DFT results

| compound | symmetry | system | theory | remark | result | expt. |
|---|---|---|---|---|---|---|
| KLiSO4 | P63 | neutral Li vacancy, 42-atom cell | SCAN+rVV10 | - | net spin moment of the cell 1 μB; largest spin moment on one atom 0.092 μB | - |
| Ni3Pt | P63/mmc | - | HSE | - | calculated band gap 0.00 eV | - |
| TiRu4Al3 intermetallic | I4/mmm, #139 | - | GGA-PBEsol | - | density of states within about 0.4 eV of the Fermi level 0.678 states/eV per atom | - |
| TaSn intermetallic | P213, #198 | (001) slab, 13.5 Å film | HSE03 | doubtful: it includes the strain energy of another functional's geometry | surface energy 1.48 J/m² | - |
| RbCsHOCl | Cm, #8 | - | HSE | - | calculated band gap 4.68 eV | - |
| Pt4Cu intermetallic | I4/m, #87 | - | r²SCAN | - | volume 14.6 Å³ per atom | - |
| CrCoPt2 intermetallic | I4/mmm, #139 | (100) slab, 5.6 Å film | GGA-PBEsol | not the ground state | magnetic moment 1.08 μB per atom | - |
| Ti3Pd4In2 intermetallic | P-3m1, #164 | (10-10) slab, 7.7 Å film | GGA-PBEsol | - | density of states within about 0.2 eV of the Fermi level 0.826 states/eV per atom; spin polarisation near the Fermi level 0.92 %; largest spin moment on one atom 0.554 μB | - |
| Al3In3N2As4 | P3m1, #156 | neutral Al monovacancy (site 1 of 3), 36-atom cell | r²SCAN | - | mean outward shift of the defect site's first shell of neighbours -0.264 Å; largest shift of a host atom 0.268 Å | - |
| Sr2MoAlO6 | Fm-3m | neutral O vacancy, 40-atom cell, from the pure elements | GGA-PBEsol | - | formation energy 5.73 eV | - |
| La3YIn4 intermetallic | P4/mmm, #123 | neutral In-on-La antisite defect (8-fold site), 32-atom cell | OFR2 | - | density of states within about 0.4 eV of the Fermi level 0.750 states/eV per atom | - |
| BaNiF6 (barium nickel fluoride) | - | (11-20) surface slab, about 11 Å thick, with Br for the outermost F | HSE12 | doubtful: this k-mesh is coarse for a metal | work function 6.22 eV | - |
| Ag2Se2S | C2/m | - | PET-OMat-S (machine-learned potential) | - | volume 24.2 Å³ per atom | - |
| TiFe2Rh intermetallic | - | (110) surface slab, about 8 Å thick, with Os for the outermost Fe | GGA-PBEsol | - | mean distance to the nearest neighbour 2.487 Å; height between the outermost atoms 6.978 Å; distance from a replaced site to the nearest atom of the rest of the film 2.455 Å | - |
| Bi2As2Se3O4 | Amm2, #38 | - | r²SCAN | - | mean distance from As to its 4 nearest neighbours 2.214 Å | - |
| SrPb2Te3 (strontium lead telluride) | P-3m1, #164 | - | sX-LDA | - | calculated smallest direct gap 1.446 eV | - |
| Sr2CeO4 (strontium cerium oxide) | Pbam, #55 | (100) slab, 9.1 Å film | GGA-PBEsol | - | surface energy 1.13 J/m² | - |
| InBSb2 | P3m1 | (11-20) surface, 4.0 Å film | r2SCAN+D3(BJ) | - | electron affinity 4.22 eV | - |
| Sc3Cu3Se4S2 | Cm | - | MACE-MPA-0 (machine-learned potential) | - | volume 20.3 Å³ per atom | - |
| Sc3Se2S | Immm, #71 | - | r²SCAN | - | density of states within about 0.2 eV of the Fermi level 0.515 states/eV per atom | - |
| AgNCS | P21/m, #11 | - | vdW-DF2 | - | calculated band gap 2.06 eV | AgNCS (C2/c): band gap 3.4 eV (powder, nanostructure, diffuse reflectance) |
| Zr2Ru3PdSi3 (zirconium ruthenium palladium silicide) | Amm2, #38 | - | PET-OMAD-S (machine-learned potential) | without LO-TO splitting | highest zone-center phonon 406 cm⁻¹ | - |
| NiO2 | P63mc | sheet, 3 layers | HSE06+D3 | - | calculated smallest direct gap 2.988 eV | - |
| Rb2HgGeSe4 | I-4 | (100) surface, 15.5 Å film | GGA-PBEsol | - | electron affinity 3.95 eV | - |